Calculated properties

PBEsol run on KCP (Cc) finished: calculated energy gap = 2.53 eV
rMS-RPBEl run on ScInZr2O4 (No. 65) finished: formation energy from the elements = -2.06 eV atom⁻¹
TM run on L12 TaRh3, under uniaxial strain of +2.4% in the [001] direction finished: average volume per atom = 14.6 Å³ per atom; vs lab value: unstrained TaRh3 (Pm-3m): volume 14.38 Å³/atom (diffraction)
PBEsol run on CsHS (No. 11) finished: calculated Eg^dir = 3.111 eV
PBEsol run on YAl3O6 (R3), +2.25% uniaxial strain along [0001] finished: average volume per atom = 9.7 Å³ per atom
PBEsol+D3(BJ) run on ZnPSe3 (No. 148) finished: reciprocal of the direction-averaged inverse hole effective mass = 0.612 m_e
r2SCAN run on zinc blende MgSe, under biaxial strain of +1.2% in the (111) plane finished: calculated Eg^dir = 3.177 eV; vs lab value: unstrained MgSe (zinc blende, F-43m): band gap 4.05 eV (300 K)
r2SCAN run on TiRh2In (No. 225), same cell size and shape as MgRh2In finished: D(E) averaged from about 0.2 eV below to about 0.2 eV above EF = 0.862 states/eV per atom, avg. Fermi velocity vF = 2.700 10⁵ m/s
MACE-MPA-0+D3(BJ) (machine-learned potential) run on Sr2Li2MgO2Se2 (No. 139) (remark: without LO-TO splitting) finished: ω_max(Γ) = 576 1/cm
LDA run on Hf2Zr4B3C (No. 5) (remark: doubtful: it includes the strain energy of another functional's geometry) finished: formation energy from the elements = -0.45 eV atom⁻¹
BEEF-vdW run on La4Mg3Ga (No. 166), at a pressure of 1 GPa finished: D(E) averaged from about 0.2 eV below to about 0.2 eV above EF = 1.101 states/eV per atom
r2SCAN run on FePt2Ni (No. 123), under biaxial strain of +0.5% in the (001) plane finished: unit-cell parameter a = 3.874 Å, lattice constant c = 3.619 Å, ρ_calc = 15.43 g/cm^3, nearest-neighbor distance averaged over all atoms = 2.651 Å, shortest Fe nearest-neighbour distance = 2.651 Å, longest Fe–X distance (X = first-shell neighbor) = 2.739 Å; vs lab value: unstrained FePt2Ni (ferronickelplatinum, P4/mmm): a = 3.871, c = 3.635 Å, density 15.39 g/cm³ (calculated from X-ray cell)
PBEsol run on CsRbAg2Se2 (No. 99), same cell size and shape as CsRbNa2Se2 (remark: without LO-TO splitting) finished: ω_max(Γ) = 114 1/cm
r2SCAN+D3(BJ) run on Sb2Se2Te (No. 160), under uniaxial strain of -2% in the [0001] direction finished: frequency of the lowest Γ-point optical mode (negative values denote imaginary frequencies) = 46.52 1/cm
r2SCAN run on In2Ga4N3Sb3 (No. 156) finished: ρ_calc = 6.055 g/cm^3, nearest-neighbor distance averaged over all atoms = 2.192 Å, unit-cell parameter a = 3.871 Å, lattice constant c = 19.36 Å, average distance from the N site to its 4 nearest neighbors = 2.204 Å
PET-OMat-S (machine-learned potential) run on Al5P2AsSb2 (No. 160), ε_biax = -3% in the (0001) plane, all other strains zero (remark: without LO-TO splitting) finished: ω_max(Γ) = 445 1/cm
MS-B86bl run on CsCuC2 (P42/mmc), +0.75% uniaxial strain along [110] finished: strain energy = 0.034 meV per atom, uniaxial stress (tension positive) = 0.051 GPa
LDA run on eta-AuSn4 (Ccce), -0.8% biaxial strain in the (001) plane finished: D(E) averaged from about 0.2 eV below to about 0.2 eV above EF = 0.442 states/eV per atom
HSE06 run on BaCaSe2 (No. 166) finished: calculated energy gap = 2.77 eV
r2SCAN+rVV10 run on Ta2VFe3 (R-3m) (remark: doubtful: it includes the strain energy of another functional's geometry) finished: formation energy from the elements = -0.12 eV atom⁻¹
PBEsol run on CsNa2LaI6 (No. 146) finished: bulk elastic modulus = 11 GPa
HSEsol run on Zn3Al (I4/mmm) finished: average volume per atom = 15.1 Å³ per atom
PBEsol run on Au3Al (No. 187) finished: intrinsic resistivity at 300 K = 9.4 micro-ohm cm
r2SCAN+SOC run on Ba2Mg3Al (R-3m) finished: formation energy from the elements = -0.11 eV atom⁻¹
optB88-vdW run on Y3ScC2Se2 (No. 156) finished: formation energy from the elements = -1.32 eV atom⁻¹
PBEsol run on ZnSiN2 (No. 166) finished: ε(0) = 42.5
PBEsol run on LaAgMoWO8 (I-4) finished: average electronic part of the relative permittivity = 4.858, long-wavelength refractive index n∞ averaged over polarisation directions = 2.204, ne − no = -0.021
PBEsol run on Ta2TiAlN2 (No. 129) finished: frequency of the lowest Γ-point optical mode (negative values denote imaginary frequencies) = 55.30 1/cm
PBEsol run on LaIrZn (No. 187) finished: Drude plasma energy ħω_p averaged over directions = 3.332 eV, ωp (basal plane) = 3.595 eV, c-axis unscreened plasma energy = 2.729 eV, ρ0λ averaged over transport directions = 21.85 10⁻¹⁶ Ω m², bulk resistivity × MFP, basal plane = 19.04 10⁻¹⁶ Ω m², out-of-plane (c-axis) ρλ product = 30.98 10⁻¹⁶ Ω m²
rVV10 run on TiSTe (No. 187), at a pressure of 3 GPa finished: D(E) averaged from about 0.2 eV below to about 0.2 eV above EF = 0.829 states/eV per atom, electron spin polarization in an energy window around EF = 24.34 %, maximum site-projected spin moment = 0.176 μ_B
SCAN run on MoIr2 (No. 63) finished: D(E) averaged from about 0.2 eV below to about 0.2 eV above EF = 0.575 states/eV per atom
r2SCAN run on AuCu3-type LaPb3 finished: bulk elastic modulus = 52 GPa